| formula | symmetry | case | experimental value | functional | remark | result |
|---|---|---|---|---|---|---|
| A15 Mo₃Sn | - | - | - | LAK | - | enthalpy of formation 0.10 eV per atom |
| Ga4AlPN3Sb | Cm | - | - | r²SCAN | - | average distance between P and its 4 nearest neighbours 2.308 Å; average distance between N and its 4 nearest neighbours 2.014 Å |
| NaCdP | P4/nmm | - | - | LC-ωPBE | - | calculated band-gap energy 5.59 eV |
| CaAuLiGe2 | I-4m2 | - | - | SG4 | - | cell volume per atom 18.8 A^3/atom |
| HfSnSe4 | Cmmm | - | - | r²SCAN | - | enthalpy of formation -0.81 eV per atom |
| Ga₃AlAs₂Sb₂ | R3m | [1-100] axis strained uniaxially by +2% | - | GAM | - | cell volume per atom 28.4 A^3/atom |
| AuNiIn | F-43m | - | - | LDA | - | calculated band-gap energy 0.00 eV |
| SrSnS₃ | R-3c | - | - | r²SCAN | - | electron band mass 0.72 m0 |
| ScRhCuAu | Pmmm | at the lattice parameters of ScRhPtAu | - | HSE | - | electronic density of states near the Fermi level (within about 0.2 eV) 0.152 states/eV per atom; mean magnitude of the group velocity on the Fermi surface 7.085 10⁵ m/s |
| ordered Mg₀.₁₂₅Zn₀.₈₇₅S | P3m1 | - | - | GGA-PBEsol | - | total (electronic + ionic) dielectric constant 8.6 |
| KZnSb | P63/mmc | - | - | TASK | - | calculated minimum vertical band gap 1.489 eV |
| GaY₄N₅ | Imm2 | - | - | PET-OMat-S+D3(BJ) (machine-learned potential) | without LO-TO splitting | highest phonon wavenumber at q = 0 (without LO–TO splitting) 583 cm⁻¹ |
| Li₂InBr₃ | P-4m2 | at p = 4 GPa | - | LDA | - | cell volume per atom 22.1 A^3/atom |
| TiNiIn₅ | P4/mmm | - | - | r²SCAN | - | enthalpy of formation -0.11 eV per atom |
| β-ZrSi | - | - | a = 3.752, b = 9.9, c = 3.749 Å (powder, Debye-Scherrer X-ray diffraction, on the paper's own axes); ZrSi (B27, Pnma): density = 5.69 g/cm³ (calculated from X-ray cell) | r²SCAN | - | a 3.768 Å; b 9.946 Å; lattice constant c 3.761 Å; calculated density 5.623 g cm⁻³; mean NN distance 2.591 Å |
| Cs₂MoOBr₅ | I4mm | - | - | GGA-PBEsol | - | hole effective mass mh* harmonically averaged over directions 2.116 m0; maximum local spin moment 0.435 Bohr magnetons |